Simulation summary

Na2Au3Bi5 (Ibam)
functional: r²SCAN+rVV10
net spin moment: 0.0 μB/atom

orthorhombic CaMoO₃
functional: r²SCAN+U+rVV10
net spin moment: 0.0 μB/atom

PbC₂O₄ (P-1)
functional: a fit to the RPA's screening (on r²SCAN's bands)
range-separation parameter μ: 1.34 Å⁻¹

BaCr2O4 (Pmmn)
functional: r²SCAN+U
atomic volume: 13 Å³ per atom
observed: volume 13.37 Å³/atom (diffraction)